DFT results

optB86b-vdW gives rubidium lutetium scandium sulfide (Rb2LuScS4) in P-3m1, no. 164 a formation energy from the elements of -1.97 eV/atom.
r²SCAN gives InAl4Sb5 in R3m a calculated smallest direct gap of 1.226 eV.
GGA-PBEsol predicts that Al3 B2 P5 in R3m, no. 160 (remark: without LO-TO splitting) has a maximum zone-center phonon frequency (no LO-TO splitting) of 711 1/cm.
PET-MAD-S 1.6 (machine-learned potential) gives intermetallic La2RhAu in Amm2, no. 38 a bulk modulus B of 61 GPa.
GGA-PBEsol predicts that infinite-layer LaNiO2 ((001) biaxial strain, ε = -2.4%) has a perpendicular strain ε⊥ along the (001) normal of 1.705 %.
LDA (VWN) predicts that intermetallic PdAuNiSn2 in P3m1, no. 156 ((10-10) biaxial strain, ε = +1%) has an electronic density of states near the Fermi level (within about 0.2 eV) of 0.407 states/eV per atom.
PET-OMat-S (machine-learned potential) gives Co2NiAl3 in C2/m an atomic volume of 12.2 Å³ per atom.
SevenNet-0 (machine-learned potential) gives Ge1 Pb3 S2 Se4 Sn2 in Amm2, no. 38 (remark: doubtful: the cell and its end members may not have kept one structure) a mixing energy relative to Pb2SnSSe2 and Ge2SnSSe2 in the I4mm structure of -4.819 meV/atom.
SevenNet-0 (machine-learned potential) gives titanium chromium carbide (TiCrC2) in R3m, no. 160 (with the lattice vectors of TiMoC2) a lowest optical phonon frequency at Γ (imaginary shown as negative) of 112.6 1/cm.
GGA-PBEsol gives strontium thallium arsenide (Sr3Tl2As4) in C2/m, no. 12 an atomic volume of 28.0 Å³ per atom.
GGA-PBEsol predicts that wurtzite GaP in P63mc (+1.5% biaxial strain in the (11-20) plane) has an atomic volume of 20.5 Å³ per atom. In the lab, unstrained GaP (F-43m) shows a volume of 20.24 Å³/atom (diffraction).
GGA-PBEsol gives intermetallic Zr2MgIn in I4/mmm, no. 139 an intrinsic resistivity at 300 K of 29.7 μΩ·cm.
DD-PBE0 predicts that titanium tin oxide (TiSnO4) in I41/amd, no. 141 (with the lattice vectors of HfSnO4) has a calculated smallest direct gap of 4.242 eV.
Stillinger-Weber (force field) predicts that Hg2 S2 Te3 Zn3 in Imm2, no. 44 ([100] axis strained uniaxially by -2%) (remark: without LO-TO splitting) has a maximum zone-center phonon frequency (no LO-TO splitting) of 421 1/cm.
HSE gives Al6As5Sb in P3m1 a calculated energy band gap of 1.14 eV.
r²SCAN predicts that iridium ruthenium platinum oxide (IrRuPt2O8) in Immm, no. 71 has an atomic volume of 10.8 Å³ per atom.
r²SCAN predicts that B11 TiAg in P4/nmm, no. 129 has a formation energy from the elements of -0.06 eV/atom. In the lab, it shows a formation enthalpy of -3.199 kJ/mol (powder, direct synthesis calorimetry).
GGA-PBEsol predicts that Rb2ZnGeSe4 in I-42m has an effective mass of electrons of 0.49 mₑ.
AFQMC gives Cu2 Rb2 S1 Se1 in Amm2, no. 38 a cohesive energy of 3.256 eV/atom.
SOGGA predicts that vanadium copper carbide (V2CuC) in R3m, no. 160 has an electronic density of states near the Fermi level (within about 0.2 eV) of 0.919 states/eV per atom and an average vF of 2.326 10⁵ m/s.
HSE06+D3 gives Pb2CdI6 in P-31m (-1.5% biaxial strain in the (0001) plane) an atomic volume of 41.5 Å³ per atom.
GGA-PBEsol predicts that intermetallic SrNiZnGa in R3m, no. 160 has a calculated energy band gap of 0.00 eV.
vdW-DF2 predicts that NiAu2Zn in Pmmm has an electronic density of states near the Fermi level (within about 0.2 eV) of 0.617 states/eV per atom and an average vF of 5.197 10⁵ m/s.
r²SCAN gives Bi1 O1 S1 in I4/mmm, no. 139 an effective mass of electrons of 0.34 mₑ.
rev-vdW-DF2 gives C1 Hf1 N1 Zr1 in R3m, no. 160 an atomic volume of 12.2 Å³ per atom.
PET-OMat-S (machine-learned potential) gives MoSiGe in P3212 a C44 of 114.1 GPa, a Poisson's ratio (Voigt–Reuss–Hill average) of 0.240, a polycrystalline longitudinal elastic wave velocity vl of 6.539 km/s, a transverse acoustic velocity vT in polycrystalline form of 3.826 km/s and a Debye temperature (elastic) of 518.4 K.
PET-OMat-S (machine-learned potential) gives Ba2ReH7 in Cm (+1.6% biaxial strain in the (001) plane, other dimensions held) an avg. in-plane stress (+ = tension) of 1.186 GPa.
HSE gives Cu6 S4 Se4 Sn1 W1 in Imm2, no. 44 ((010) biaxial strain, ε = +0.8%) a calculated smallest direct gap of 1.370 eV, a strain energy per atom of 0.770 meV/atom and an avg. in-plane stress (+ = tension) of 0.712 GPa.
r²SCAN predicts that Ga8PAs7 in R3m has a formation energy from the elements of -0.46 eV/atom.
PET-OMAD-S (machine-learned potential) predicts that KRb2Cu3P2 in R-3m has an atomic volume of 24.4 Å³ per atom.
GGA-PBEsol predicts that InGa3N4 in R3m has a calculated energy band gap of 0.56 eV. As measured, In0.25Ga0.75N (alloy, wurtzite, P63mc) has a band gap of 2.71 eV (film, spectroscopic ellipsometry).
PET-OMAD-S (machine-learned potential) predicts that yttrium scandium indium nitride (YSc2InN4) in I4/mmm, no. 139 has a C44 of 117.1 GPa, a Poisson's ratio (Voigt–Reuss–Hill average) of 0.237, a polycrystalline longitudinal elastic wave velocity vl of 7.589 km/s, a transverse acoustic velocity vT in polycrystalline form of 4.457 km/s and a Debye temperature (elastic) of 636.2 K.